DFT results

hexagonal Li3P (space group P6_3/mmc) by AFQMC on the volume (with the RPA's size correction and r2SCAN's curve) => bulk modulus K calculated with AFQMC 41 GPa, volume from auxiliary-field quantum Monte Carlo 14.53 Å^3/atom; vs lab value: bulk modulus = 30 GPa (hexagonal Na3As-type, powder, 300 K, XRD pressure-volume data), volume = 14.63 Å³/atom (167 K, diffraction)